Simulation summary

At the HSE06 level, GeAs (Pbam) (temperature: 300) shows a lattice contribution to the thermal conductivity at 300 K, maximum over all directions (Boltzmann transport, HSE06) of 35.52 W m⁻¹ K⁻¹, an average lattice thermal conductivity without isotope scattering at 300 K from the Boltzmann transport equation using HSE06 of 17.05 W m⁻¹ K⁻¹, a 4-phonon scattering normalised by total scattering for heat-transporting modes at 300 K (phonon Boltzmann equation, HSE06 hybrid DFT) of 8.6 %, a phonon mean free path at 50% cumulative lattice thermal conductivity at 300 K (BTE, HSE06) of 178.3 nm, a lattice contribution to the a-axis thermal conductivity at 300 K (HSE06 + BTE) of 4.48 W m⁻¹ K⁻¹ and a κ_lat along the b axis at 300 K from the phonon Boltzmann equation in HSE06 of 8.66 W m⁻¹ K⁻¹.
At the r2SCAN+rVV10 level, a LaY3Rh3PtSbTe3(11-23) slab (No. 160) (remark: may be polar) shows a surface energy γ of 1.23 J m⁻².
At the r2SCANh level, rhombohedral BiAlO3 (No. 161) shows a ΔEf of -2.25 eV per atom.
At the Boltzmann equation in r2SCAN level, Mg3Nb2O8 (No. 12) shows an off-diagonal share of the lattice thermal conductivity at 300 K from r2SCAN Boltzmann transport of 4.16 %, a r2SCAN Boltzmann-transport lattice thermal conductivity anisotropy (highest/lowest direction) at 300 K of 1.21, a lattice thermal conductivity along the least conductive direction at 300 K (BTE, r2SCAN) of 9.57 W m⁻¹ K⁻¹, a mean fractional phonon linewidth at T = 300 K from r²SCAN Boltzmann transport calculations of 1.53 % and a BTE-calculated mean phonon thermal conductivity κph at 300 K using the r²SCAN functional of 10.67 W m⁻¹ K⁻¹.
At the Boltzmann equation in r2SCAN, with W's mass set to 96 level, CaWN2 (No. 194) (temperature: 300, mass of: W, mass: 96.0) shows a r2SCAN Boltzmann-transport lattice thermal conductivity κ_lat at 300 K, averaged over x, y and z, with the mass of one element artificially changed of 67.10 W m⁻¹ K⁻¹, a lattice thermal conductivity along the most conductive direction at 300 K (BTE, r2SCAN, atomic mass of one element changed) of 82.41 W m⁻¹ K⁻¹, a lattice thermal conductivity along the least conductive direction at 300 K (BTE, r2SCAN, one element's atomic mass modified) of 36.49 W m⁻¹ K⁻¹, a ratio of κph along the most conductive direction to that along the least conductive at 300 K with one element assigned a different mass (Boltzmann transport, r²SCAN meta-GGA) of 2.26, a mean phonon thermal conductivity of the isotopically pure crystal at 300 K from the Boltzmann transport equation in r2SCAN, with the mass of one element altered of 73.36 W m⁻¹ K⁻¹ and a mean relative phonon linewidth at 300 K (BTE, r2SCAN, one element's mass changed) of 0.33 %.
At the r2SCAN, at 300 K with vibrations level, HfGeO4 (I41/a) shows a mean atomic volume at T = 300 K (r²SCAN, lattice vibrations included) of 10.42 Å³/atom. Experimentally, HfGeO4 (I41/a) has a volume of 10.34 Å³/atom (diffraction).
According to G₀W₀@r2SCAN (with r2SCAN's spin-orbit coupling added), ilmenite-type ZnTiO3 (R-3) has a computed direct QP gap (G₀W₀+SOC) of 5.18 eV and a computed ΔEg (direct minus fundamental, SOC-corrected G0W0) of 0.02 eV.
At the r2SCAN+U level, Ra2BaCoO4(O2) (No. 15) shows a ΔEf of -2.11 eV per atom.